Calculated properties

formula & symmetry & system & theory & result & experimental value \\
\hline
SrAcAlTiO$_6$(102) surface & P4$_2$/mmc & - & r²SCAN & surface energy 1.5 J/m^2 & - \\
Na$_5$WSbSe$_2$S$_6$ & Pm & - & r²SCAN & density 3.31 g/cc; decomposition energy (negative if stable) 15 meV/atom; cohesive energy per atom 3.51 eV per atom & - \\
K$_3$Fe$_2$Co$_{10}$As$_{36}$ & P$\bar{3}$ & - & r²SCAN & bulk modulus B$_0$ 119 GPa & - \\
BiRe$_2$O$_6$ & C2/c & - & r²SCAN & cell volume per atom 12 Å³ per atom & - \\
ScPaS₄ (100) surface & C2/m & - & band alignment (HSE06, as a correction to r²SCAN+rVV10) & HSE06 minimum band offset relative to rutile TiO$_2$ -1.39 eV; hole barrier Φ$_h$ from rutile TiO$_2$ at the HSE06 level -1.39 eV; HSE06 conduction band offset at the most stable surface relative to rutile TiO$_2$ 0.36 eV & - \\
Zr$_4$W$_5$Mo$_3$(10$\bar{1}$4) surface & R$\bar{3}$m & - & r²SCAN & surface energy 3.1 J/m^2 & - \\
Ho2Te3 & C2/m & - & r²SCAN+D4 & cell volume per atom 34 Å³ per atom & - \\
HfTa$_2$O$_7$ & Pnna & - & HSE & calculated smallest direct band-gap energy E$_g$,dir 4.52 eV & - \\
Pb2ZrO6 & Pbcn & - & r²SCAN & ΔH$_f$ -1.9 eV per atom & - \\
NaY2S3 & Immm & - & r²SCAN & net magnetic moment μ 0.0 μ_B/atom & - \\
Ba3BeO4 & R-3c & - & SCAN & net magnetic moment μ 0.0 μ_B/atom & - \\
Ta$_7$PdTe & P4/nmm & - & rev-vdW-DF2 & calculated band gap 0.0 eV & - \\
La$_6$Mg$_{19}$Al$_4$ & F$\bar{4}$3m & - & r²SCAN & bulk modulus B$_0$ 44 GPa & - \\
Sr$_2$AlO$_2$N & Pnma & - & HSE & calculated smallest direct band-gap energy E$_g$,dir 3.75 eV; calculated band-gap energy (incl. SOC) 3.75 eV; density 4.53 g/cc; decomposition energy (negative if stable) 121 meV/atom & - \\
Ga$_2$Ge$_2$O$_7$ & Fd$\bar{3}$m & - & GGA-PBEsol & ΔH$_f$ -1.6 eV per atom & - \\
Sc2Zr3N5 & I4/mmm & - & r²SCAN & density 6.11 g/cc; decomposition energy (negative if stable) 14 meV/atom; cohesive energy per atom 6.97 eV per atom; total density of states (TDOS) at E$_F$ 0.23 per eV per atom & - \\
Ba$_2$TaSbO$_6$ & R3 & - & r²SCAN & net magnetic moment μ 0.0 μ_B/atom & - \\
h-YFeO$_3$ & P6$_3$cm & - & r²SCAN+U & modulus of rigidity (G) 76 GPa; Young's modulus E 198 GPa & - \\
Hf$_2$BN(10$\bar{1}$5) surface & P$\bar{6}$m2 & - & r²SCAN & surface energy 2.3 J/m^2 & - \\
HfW7N12 & P-31m & (11-22) surface & r²SCAN & workfunction 4.7 eV & - \\
RbLi₄Ti₁₆Ga₁₄Al₄ & P4/mmm, no. 123 & - & r²SCAN+rVV10 & density 4.92 g/cc; decomposition energy (negative if stable) 25 meV/atom; cohesive energy per atom 4.13 eV per atom; total density of states (TDOS) at E$_F$ 0.58 per eV per atom & - \\
rutile-type CrO$_2$ & - & - & GGA-PBEsol & cell volume per atom 9 Å³ per atom & volume 9.50 Å³/atom (diffraction) \\
Mg$_2$Pt$_4$Si & P4/mmm & - & r²SCAN & net magnetic moment μ 0.0 μ_B/atom & - \\
LiZn6IO4F12 & Pmmm & - & r²SCAN & electronic contribution to the dielectric constant from r2SCAN 2.79 & - \\